orthorhombic Rb4IBr3F4 (space group Amm2) by HSE06 => theoretical band gap 3.31 eV
monoclinic HgInAuAg5Mg4 (space group P2/m) by r2SCAN => theoretical band gap 0.00 eV
tetragonal ordered PbS0.5Se0.5 (space group I41/amd), (110) facet, 6.4 Å slab by PBEsol => theoretical band gap 0.00 eV [experiment: bulk PbS0.5Se0.5 (alloy, Fm-3m): band gap = 0.33 eV (300 K)]
tetragonal Ti6C2N (space group P42/mnm), (100) facet, 9.9 Å slab by HSE06 => theoretical band gap 0.00 eV
MgGaAs (space group C2), (001) surface, 7.5 Å film by HISS+SOC => theoretical band gap 0.00 eV
tetragonal ordered RuGe0.5Sn0.5 (space group P4/mmm), (110) facet, 4.4 Å slab by r2SCAN => theoretical band gap 0.00 eV
Ru4Ni (space group Immm), (010) surface, 3.7 Å film by r2SCAN => theoretical band gap 0.00 eV
monoclinic HgTi2Br4 (space group C2/m) by HSE06 => theoretical band gap 0.78 eV